DFT results

Within DFT (PBEsol), the (10-10) surface of UAu2 (space group P6/mmm) (8.3 Å film) (remark: not the ground state) is found to have a total magnetic moment per atom of 1.14 μ_B/atom.

Within PET-OMat-S (machine-learned potential), substitutional Ta on the Pb site (Ta_Pb) in beta-PbO (space group Pbcm, #57) (1 out of 16) (remark: doubtful: it includes the strain energy of another functional's geometry) is found to have a substitution energy of -1.35 eV.

Within r2SCAN meta-GGA, Ba substituting for La in Mg9LaY2 (space group R-3m) (1 in 4) is found to have a density of electronic states g(E) within roughly 0.4 eV on either side of the Fermi level of 0.802 states/eV per atom.

Na8Mo2N4SO3 (space group P1, #1) was studied in DFT (PBEsol), where its calculated electronic band gap equals 2.21 eV.

Substitutional Au on the Pd site (Au_Pd) in Cu3Au-type PdCu3 (1 out of 8) was studied in r2SCAN meta-GGA, where its density of electronic states g(E) within roughly 0.4 eV on either side of the Fermi level equals 0.308 states/eV per atom.

Substitutional Si on the N site (Si_N) (site 1 of 5) in InAl5N5As (space group P3m1, #156) (1 out of 15) was studied in DFT (PBEsol), where its substitution energy equals 4.07 eV.

The (100) surface of InGa3Al2P6 (space group C2) (17.6 Å film) was studied in r2SCAN meta-GGA, where its VBM depth below vacuum equals 5.66 eV.

A (100) slab of Zn2TaN3 (space group Cmc2_1, #36) (9.7 Å thin film) was studied in SCAN+rVV10 (remark: doubtful: it includes the strain energy of another functional's geometry), where its surface energy per unit area equals 1.28 J/m2.

A two-dimensional (2D) nanosheet of HfSeH2 (space group R-3m, #166) (3-layer) was studied in TASK, where its electron effective mass equals 0.69 mₑ.

Within r²SCAN+SOC, CuAl2-type AgIn2 (remark: doubtful) is found to have a density of electronic states g(E) within roughly 0.4 eV on either side of the Fermi level of 0.345 states/eV per atom.

Within rVV10, As substituting for Mo in ZrMo2O8 (space group P-3m1) (16.7% As) is found to have a total spin magnetic moment of the cell of 1 Bohr magnetons and a largest local magnetic moment (spin contribution) of 0.436 Bohr magnetons.

B substituting for O in MgZr3O (space group Pm-3m) (1 in 8) was studied in SOGGA, where its calculated gap between the highest occupied and lowest unoccupied levels equals 0.000 eV.

4H-ZnS was studied in DD-RSH-CAM, where its calculated widest DOS gap near the Fermi level E_F equals 4.034 eV and its calculated gap between the highest occupied and lowest unoccupied levels equals 4.034 eV. In the lab, it shows a band gap of 3.85 eV (4H).

The (111) surface of MoO2 (space group Fm-3m) (8.5 Å film) was studied in r²SCAN+D3(BJ)-ATM, where its VBM depth below vacuum equals 5.31 eV.

Substitutional B on the C site (B_C) (site 4 of 5) in NbWSi3C5 (space group P3m1, #156) (1 out of 20) was studied in optB86b-vdW, where its density of electronic states g(E) within roughly 0.4 eV on either side of the Fermi level equals 0.295 states/eV per atom.

Fe4Pt5 (space group I4/mmm, #139) was studied in r2SCAN meta-GGA, where its length of lattice vector a equals 8.019 Å and its length of lattice vector c equals 3.979 Å.

Substitutional In on the Ge site (In_Ge) in Mg2YCu2Ge2 (space group R-3m, #166) (1 out of 8) was studied in r2SCAN meta-GGA, where its length of lattice vector a equals 4.251 Å, its length of lattice vector c equals 24.39 Å, its ⟨d⟩ from the doped site to its 3 NNs equals 2.558 Å and its change in average atomic volume equals 2.054 %.

A (110) slab of Pb3SnSe3Te (space group P4mm, #99) (6.3 Å thin film) was studied in WC, where its electron affinity equals 3.20 eV.

Within r2SCAN meta-GGA, a (11-20) slab of VHf2TaC4 (space group R-3m, #166) (4.7 Å thin film) is found to have a surface energy per unit area of 3.64 J/m2.

MgTi3O6 (space group R-3, #148) was studied in DFT (PBEsol), where its formation energy per atom equals -2.95 eV per atom.

A sheet of ZrReS4 (space group C2/m) (3 layers) was studied in rVV10, where its density of electronic states g(E) within roughly 0.2 eV on either side of the Fermi level equals 0.417 states/eV per atom.

Substitutional Sb on the Te site (Sb_Te) (site 4 of 6) in Mg2Cd5HgTe8 (space group Cm, #8) (Sb doping level: 6.25%) was studied in optB88-vdW (remark: doubtful: the moment doesn't fit the electron count, so bands are partly filled on this k-mesh), where its calculated widest DOS gap near the Fermi level E_F equals 0.639 eV and its calculated gap between the highest occupied and lowest unoccupied levels equals 0.000 eV.

Sc4CSe2S (space group I-4m2, #119) was studied in PET-OMat-S (machine-learned potential), where its formation energy per atom equals -1.40 eV per atom.

The (100) surface of TiTa2NbC4 (space group I-4m2) (8.8 Å film) was studied in r2SCAN meta-GGA, where its average nearest-neighbour interatomic distance equals 2.123 Å, its slab thickness between the outermost nuclei equals 6.738 Å and its minimum nearest-neighbour distance equals 2.035 Å.

Zn substituting for Cu (next to 8 Cu and 4 Pt) in Pt2AuCu5 (space group I4/mmm) (1 in 20) was studied in vdW-DF2, where its density of electronic states g(E) within roughly 0.4 eV on either side of the Fermi level equals 0.344 states/eV per atom.

A (110) slab of L21 TiCo2Si (8.0 Å thin film) was studied in DFT-LDA, where its density of electronic states g(E) within roughly 0.2 eV on either side of the Fermi level equals 0.880 states/eV per atom and its largest local magnetic moment (spin contribution) equals 0.000 Bohr magnetons.

Within HSE06 hybrid DFT, substitutional Hg on the Au site (Hg_Au) in Au2Cu (space group I4/mmm, #139) (1 out of 18) is found to have a density of electronic states g(E) within roughly 0.4 eV on either side of the Fermi level of 0.229 states/eV per atom.

Within sX-LDA, BaMg7Al5 (space group Cm, #8) is found to have a density of electronic states g(E) within roughly 0.4 eV on either side of the Fermi level of 0.381 states/eV per atom.

Within B1WC, Ba3Sc2Cu2O5S2 (space group I4/mmm, #139) is found to have a calculated widest DOS gap near the Fermi level E_F of 2.924 eV and a calculated gap between the highest occupied and lowest unoccupied levels of 2.924 eV. In the lab, it shows a band gap of 3.24 eV (powder, diffuse reflectance).

KBaVF6 (space group P3m1) was studied in GAM, where its largest local magnetic moment (spin contribution) equals 1.900 Bohr magnetons.

Au6Cu5 (space group Immm, #71) was studied in DFT (PBEsol), where its density of electronic states g(E) within roughly 0.4 eV on either side of the Fermi level equals 0.282 states/eV per atom, its Voigt–Reuss–Hill shear modulus equals 39.23 GPa, its Young's modulus (Voigt–Reuss–Hill average) equals 108.4 GPa, its polycrystalline Poisson's ratio ν (Hill average) equals 0.382, its longitudinal sound speed in the polycrystalline material equals 3.678 km s⁻¹ and its polycrystalline transverse sound velocity equals 1.610 km s⁻¹.

Within r2SCAN meta-GGA, substitutional W on the Zr site (W_Zr) in ZrNbCo4 (space group F-43m, #216) (1 out of 4) is found to have a density of electronic states g(E) within roughly 0.4 eV on either side of the Fermi level of 1.055 states/eV per atom, a spin polarization near the Fermi level of -5.96 %, a total spin magnetic moment of the cell of 22.69 Bohr magnetons and a largest local magnetic moment (spin contribution) of 1.616 Bohr magnetons.